Computed values

* rock-salt SiC in #225, +2% biaxial strain in the (001) plane: DFT-PBE V/N 8.5 Å^3/atom [experiment: unstrained SiC (R3m): volume = 10.34 Å³/atom (diffraction)]
* TlSbTi2O6 in #38: DFT-PBEsol V/N 12.6 Å^3/atom